molybdenum niobium telluride MoNbTe4 in No. 187
functional: r²SCAN+rVV10
density of states within about 0.2 eV of the Fermi energy: 0.526 states/eV per atom

Hf3Ti3N4 in R32, at 16 GPa
functional: r²SCAN
ΔV/V0: -5.943 %

hafnium zirconium titanium sulfide HfZrTi2S8 in No. 156, (0001) plane strained biaxially by +1.5%
functional: PET-MAD-S 1.6+D3(BJ) (machine-learned potential)
E_strain: 4.823 meV/atom
mean in-plane stress σ∥ (positive = tensile): 2.376 GPa

AlBP2 in No. 12
functional: LDA
enthalpy of formation: -0.24 eV per atom

magnesium zinc oxide MgZnO2 in No. 31, -0.8% [001] uniaxial strain
functional: PET-MAD-S 1.6 (machine-learned potential)
E_strain: 0.251 meV/atom
stress along the uniaxial loading direction (positive for tension): -0.855 GPa

elpasolite Cs2NaLaCl6 in No. 225
functional: PBEsol
compression modulus: 20 GPa

cubic perovskite CsHgF3, (001) plane strained biaxially by -1.2%
functional: PET-OMat-S (machine-learned potential)
V/N: 20.1 Å³ per atom
experiment: unstrained CsHgF3 (Pm-3m): volume = 19.09 Å³/atom (diffraction)

GeSi7C8 in No. 8, in the SnSi7C8 lattice
functional: GFN1-xTB (tight binding)
hole effective mass (harmonic mean over directions): 1.075 m_e

manganese tin molybdenum oxide Mn2SnMoO7 in No. 8, (001) plane strained biaxially by +1%
functional: LDA
longest Sn–X distance (X = first-shell neighbor): 2.270 Å
out-of-plane strain ε⊥ for the (001) orientation: -0.949 %

intermetallic Au3La in No. 123
functional: PBE
remark: doubtful: the k-mesh, or the interpolation on it, may be too coarse
mean distance to the closest neighbouring atom: 3.156 Å
cell length a: 4.463 Å
unit-cell edge length c: 4.607 Å

CaSrTi2O6 in Amm2, -1% biaxial strain in the (001) plane
functional: PET-OMat-S (machine-learned potential)
V/N: 12.0 Å³ per atom

BaFe2S3 in Cmcm
functional: AM05
density of states within about 0.4 eV of the Fermi energy: 0.627 states/eV per atom

SiGe in No. 51
functional: mBJ
calculated Eg (direct): 1.257 eV

As4SeS in No. 164
functional: PBE+D3
density of states within about 0.4 eV of the Fermi energy: 0.348 states/eV per atom

indium gallium arsenide In2GaAs3 in No. 44
functional: r²SCAN
lowest ω_opt(Γ) (< 0 if imaginary): 55.67 cm-1

titanium niobium carbide TiNbC2 in No. 166
functional: PBE
V/N: 10.7 Å³ per atom

HgMgSeTe in No. 160
functional: HSE06
calculated VBM–CBM gap: 1.03 eV

cadmium aluminum oxide Cd3Al2O6 in No. 160
functional: PBEsol
density: 5.926 g/cm^3
mean distance to the closest neighbouring atom: 2.018 Å
cell length a: 3.218 Å
unit-cell edge length c: 45.66 Å
mean distance between the Al site and its first-shell neighbors: 1.971 Å

fcc Ti
functional: LDA
compression modulus: 122 GPa
experiment: Ti (hcp alpha phase, P63/mmc): bulk modulus = 114 GPa (compression experiment)

intermetallic PtIr3 in No. 10, in the PtNi3 lattice
functional: PBE
density of states within about 0.2 eV of the Fermi energy: 1.051 states/eV per atom
average electron speed at the Fermi level: 5.467 10⁵ m/s

InGa in Aem2, +2.4% uniaxial strain along [001], other dimensions held
functional: r²SCAN
density of states within about 0.2 eV of the Fermi energy: 0.205 states/eV per atom
E_strain: 3.191 meV/atom
stress along the uniaxial loading direction (positive for tension): 1.851 GPa

PdWS3Se in No. 156
functional: rev-vdW-DF2
V/N: 19.0 Å³ per atom

intermetallic Ag5NiSn2 in No. 6
functional: PBEsol
cell length a: 4.988 Å
cell length b: 4.646 Å
unit-cell edge length c: 5.919 Å
density: 10.11 g/cm^3
mean distance to the closest neighbouring atom: 2.805 Å
angle β between the conventional lattice vectors a and c: 90.54 degrees

lead titanium sulfide PbTiS3 in No. 221, P = 6 GPa
functional: PW91
density of states within about 0.2 eV of the Fermi energy: 0.302 states/eV per atom